Simulation summary

[hybrid DFT (HSE06)] NbTe4 (P4/mcc), -0.75% biaxial strain in the (100) plane: computed band gap Eg = 0.00 eV; vs measured: unstrained NbTe4 (P4/mcc): band gap 0 eV (metallic, no gap)
[DFT (r2SCAN)] Ag4SnGeSe2Te4 (Cm, monoclinic): average distance from the Sn site to its 4 nearest neighbors = 2.699 Å
[DFT-PBEsol] ordered InSb0.5As0.5 (P-6m2, hexagonal), 2 GPa: computed band gap Eg = 0.00 eV; vs measured: InSb0.5As0.5 (alloy, zinc blende, F-43m): band gap 0.11 eV (film, 5 K, magneto-infrared transmission)
[PBEsol+DMFT] CrRh3 (Pm-3m, cubic), +1.2% [111] uniaxial strain: largest paramagnetic-state d-shell local moment at long times = 2.060 Bohr magnetons, maximum instantaneous local moment of a d shell = 2.876 Bohr magnetons
[rVV10] C12H12N2O2 (P-1, triclinic), 3 GPa: volume = 7.9 Å3/atom
[hybrid DFT (HSE06)] Cu2ZnGeS4 (Ama2, orthorhombic), biaxial ε∥ = -2%, (001) plane: unit-cell parameter a = 7.427 Å, b lattice parameter = 7.412 Å
[DSH] KBiSn2O6 (R3, rhombohedral): optical absorption threshold at 10 per micron = 5.047 eV, reflectance at 589 nm = 11.18 %, n(589 nm) = 2.005, extinction coefficient at 589 nm = 0.000, n(193 nm) = 2.510, extinction coefficient at 193 nm = 0.657
[vdW-DF-cx] Nb2Si (I4/mcm, tetragonal): near-Fermi-level density of states (DOS, window half-width ≈ 0.2 eV) = 0.697 states/eV per atom